When the (112) surface plane of Fe-Co compound Fe₂Co₅ (C2/m) is calculated with DFT-r2SCAN, the WF is 4.9 eV. We ran DFT-r2SCAN on the indium aluminum phosphide In₂AlP₃ (I4̄m2) and found that its mean atomic volume is 24 Å3/atom. We ran DFT-r2SCAN on the (210) surface plane of scandium nickel arsenide ScNi₄As₂ (P4₂/mnm) (NM calculation) and found that its surface energy is 1.6 J/m2. We ran DFT-PBEsol on the (101) surface plane of Mn-Ir compound MnIr₄ (I4/m) and found that its surface energy is 3.2 J/m2. We ran DFT-r2SCAN on the lithium calcium nickel nitride Li₃Ca₂Ni₃N₃ (P2/m) and found that its mean atomic volume is 13 Å3/atom. We ran DFT-r2SCAN on the calcium molybdenum selenide CaMo₆Se₈ (R3̄) and found that its total magnetic moment per atom is 0.0 μB/atom. As measured, GdNi3 (R-3m) has a saturation moment per atom of 1.655 μB (polycrystal, 2 K, SQUID hysteresis loops). When the Gd-Ni compound GdNi₃ (R3̄m) is calculated with DFT-r2SCAN, the largest local moment is 7.14 μ_B, the magnetization is 1.34 T and the absolute spin polarisation at the Fermi level is 37 %. We ran DFT-r2SCAN on the zirconium tin sulfide Zr₅Sn₃S (P6₃/mcm) and found that its compression modulus is 121 GPa. We ran diffusion Monte Carlo on cohesion (with LDA's fixed nodes, against r2SCAN) on As₂Se₅ (Fdd2) and found that its diffusion Monte Carlo correction to the cohesive energy is -0.06 eV atom⁻¹. We ran DFT-r2SCAN on alpha-Si₃N₄ and found that its total magnetic moment per atom is 0.0 μB/atom. When KSbP₂S₆ (P2₁) is calculated with DFT-r2SCAN, the total magnetic moment per atom is 0.0 μB/atom. We ran DFT-HSE06 on Na₂C₂O₄ (P2₁/c) and found that its calculated smallest direct band-gap energy E_g,dir is 5.14 eV. We ran DFT-r2SCAN on the (101̄) surface plane of iron rhodium sulfide FeRhS₄ (P2₁/c) and found that its WF is 5.2 eV. We ran DFT-r2SCAN on the rhodium boride RhB (P6̄m2) and found that its modulus of rigidity (G) is 65.9 GPa and its modulus of elasticity is 184 GPa. We ran r2SCAN+rVV10 on the (100) surface plane of PdSbO₄ (I4₁md) and found that its WF is 6.5 eV. When Li3Zn2SbO6 (C2/m) is calculated with the RPA on the volume (on r2SCAN's orbitals), the V_RPA is 9.62 Å3/atom. We ran DFT-r2SCAN on In3Se2S2 (C2/m) and found that its mass per unit volume is 5.34 g/cm3 and its energy above the convex hull of competing phases is 45 meV/atom. When the scandium chromium oxide Sc₄Cr₂O₉ (P3̄c1) is calculated with r2SCAN+U, the mean atomic volume is 11 Å3/atom. We ran DFT-r2SCAN on PbPo (Fm3̄m) and found that its total magnetic moment per atom is 0.0 μB/atom. As measured, AlSb (F-43m) has a formation enthalpy of -50.4 kJ/mol. When the aluminum antimonide AlSb is calculated with DFT-r2SCAN, the formation energy is -0.3 eV atom⁻¹. When the La-Mg-Ni compound La₄Mg₃Ni₂ (P2/m) is calculated with DFT-r2SCAN, the modulus of rigidity (G) is 14 GPa and the modulus of elasticity is 37 GPa. When calcite-type FeBO₃ is calculated with DFT-HSE06, the calculated bandgap energy is 3.7 eV. When the rubidium magnesium bromide RbMgBr₃ (P6₃/mmc) is calculated with r2SCAN+rVV10, the calculated bandgap energy is 4.7 eV. We ran r2SCAN+U on the tin vanadium oxide SnVO₄ (Cmmm) and found that its largest local moment is 0.83 μ_B, its magnetization is 0.18 T and its FM stabilisation energy against the most favourable competing order is 1 meV per magnetic atom. We ran r2SCAN+DMFT at 600 K with a fixed double counting on the strontium titanium oxide Sr₅Ti₅O₁₃ (P4/m) (double counting: fixed, bands: r2scan, kelvin: 600) and found that its minimum of the magnetic-ion character at the VBM and at the CBM (DMFT, 0 if gapless or if the gap is set by a wide band) is 0.00 %. When Sr3P6O6N8 (P-3) is measured, the volume is 12.08 Å³/atom (293 K, diffraction). When Sr₃P₆O₆N₈ (P3̄) is calculated with DFT-r2SCAN, the mean atomic volume is 12 Å3/atom. We ran r2SCAN+U+rVV10 on Mn₄SiO₄(TeO₃)Cl₂ (P2₁/m) and found that its compression modulus is 68 GPa. When the scandium indium telluride ScInTe₃ (Cmc2₁) is calculated with DFT-HSE06, the calculated bandgap energy is 1.2 eV. We ran DFT-r2SCAN on the (110) surface plane of V-Cr compound V₈Cr (I4/mmm) and found that its WF is 4.8 eV. We ran DFT-r2SCAN on the (10-10) surface of BaThN2 (P63/mmc) and found that its E_vac − E_VBM is 1.9 eV. When the Ce-Fe-Co compound CeFeCo (Imma) is calculated with DFT-r2SCAN, the calculated bandgap energy is 0.0 eV. When PdO (P42/mmc) is measured, the cohesive energy is 741 kJ/mol (heats of formation) and the formation enthalpy is -116 kJ/mol (298 K, Kubaschewski thermochemical tables). When tetragonal PdO (P4₂/mmc) is calculated with the RPA on formation and cohesion (on r2SCAN's orbitals), the RPA cohesive energy is 3.58 eV atom⁻¹ and the RPA formation energy is -0.56 eV atom⁻¹.